Ag2Cu3NiSn2 in Amm2 (-2% biaxial strain in the (001) plane) was studied in DFT-PBEsol, where its lattice constant a equals 4.282 Å, its lattice constant b equals 5.400 Å, its lattice constant c equals 10.32 Å, its density equals 9.773 g/cm³, its mean distance to the nearest neighbour equals 2.629 Å and its shortest distance from Ni to its first shell of neighbours equals 2.624 Å.

Within DFT-PBE, CsCl-type AlSc is found to have an elastic constant C44 of 87.54 GPa and a Poisson's ratio (Hill average) of 0.276.

cubic ordered Sr₀.₅Ba₀.₅HfO₃ in Fm3̄m was studied in DFT-PBEsol, where its bulk modulus equals 176 GPa.

trigonal ordered CuIn₀.₅Al₀.₅Se₂ in P3̄m1 (+2.25% uniaxial deformation along [112̄0]) was studied in DFT-PBE, where its volume equals 25 Å³ per atom.

WSnO4 in Pnna was studied in HSE06@PBE, where its calculated band gap equals 1.9 eV. As measured, WSnO4 (Pnna) has a band gap of 1.7 eV (α (orthorhombic), indirect, approximate).

cubic Hg₃As₂ in Pn3̄m was studied in PET-MAD-S 1.6 (machine-learned potential) (remark: without LO-TO splitting), where its highest zone-center phonon frequency equals 129 cm⁻¹.

vacancy-ordered double perovskite SnCs₂Cl₆ in Fm3̄m (biaxial ε_∥ = +2%, (001) plane) was studied in DFT-PBE, where its lowest optical phonon at the zone centre (negative if imaginary) equals 29.65 cm⁻¹, its mean electronic relative permittivity equals 2.660 and its long-wavelength refractive index (mean over directions) equals 1.631. Measurements on unstrained SnCs2Cl6 (Fm-3m) find a refractive index of 1.672 (powder, at 589 nm, grain immersion in white light).

Within PET-MAD-S 1.6 (machine-learned potential), cubic ordered Ba₀.₅Sr₀.₅In₃ in Fm3̄m (remark: without LO-TO splitting) is found to have a highest zone-center phonon frequency of 137 cm⁻¹.

Within DFT (LDA), trigonal AlPN₂ in P3m1 is found to have a density of states within about 0.4 eV of the Fermi level of 0.156 states/eV per atom.

trigonal ordered PtMoSe₂.₅Te₁.₅ in P3m1 was studied in PBE+D3(BJ), where its density of states within about 0.4 eV of the Fermi level equals 0.418 states/eV per atom.

AuInSe2 in P3m1 was studied in optB88-vdW, where its volume equals 29 Å³ per atom.

Within DFT-PBEsol, cubic Hf₃N₄ (remark: doubtful) is found to have a static dielectric constant of 35. As measured, Hf3N4 (amorphous) has a static permittivity of 30 (film, grown by atomic layer deposition).

Within DFT-PBEsol, tetragonal CdFeNa₂As₂ in P4̄m2 (collinear AFM, moments changing sign from one (100) plane to the next) is found to have a largest spin moment on one atom of 2.844 μB and an energy relative to the ferromagnetic start of -3.43 meV per Fe atom.

In4Ga4Se6TeS in Amm2 (-1% uniaxial strain along [010]) was studied in DFT-PBE, where its longest distance from S to its first shell of neighbours equals 2.335 Å and its mean transverse strain equals 0.259 %.

Within DFT-PBEsol, monoclinic VTiNb₂S₈ in Cm is found to have a density of states within about 0.4 eV of the Fermi level of 0.468 states/eV per atom, a spin polarisation near the Fermi level of 14.88 % and a largest spin moment on one atom of 0.669 μB.

tetragonal BiNaS₂ in I4₁/amd was studied in rVV10, where its hole mass (harmonic mean over directions) equals 0.136 m_e.

Within DFT-PBE, a 2D slab of ordered W₀.₅Mo₀.₅Se₂ (uniaxial Δa/a_0 = +1.5%, with a the shortest lattice vector) is found to have a mean electron effective mass of 0.43 electron masses.

trigonal SnEuSb₂ in P3m1 was studied in DFT-PBEsol, where its net magnetic moment equals 1.7 μB per atom.

1T-SnSe₂ in P3̄m1 was studied in r²SCAN+rVV10, where its lowest optical phonon at the zone centre (negative if imaginary) equals 123.3 cm⁻¹.

Within EAM (force field), rhombohedral Cu₃Ni in R3̄m is found to have a volume of 12 Å³ per atom.

BaHgO2 in R-3m was studied in DFT (r2SCAN), where its volume equals 24 Å³ per atom. Experimentally, BaHgO2 (P6322) has a volume of 20.59 Å³/atom (diffraction).

Within DFT-PBEsol, orthorhombic BaBC₇ in Amm2 is found to have a formation energy of -0.2 eV per atom.

Within DFT (LDA), cubic SnPtAlLi in F4̄3m is found to have an elastic constant C44 of 33.04 GPa, a Poisson's ratio (Hill average) of 0.415, a longitudinal speed of sound in a polycrystal of 3.933 km/s, a transverse speed of sound in a polycrystal of 1.501 km/s and an elastic Debye temperature of 202.0 K.

YTaO4 in P21 was studied in DFT-PBE, where its calculated band gap equals 3.1 eV. As measured, YTaO4 (phase not stated) has an optical gap of 5.1 eV (undoped, absorption and luminescence spectra).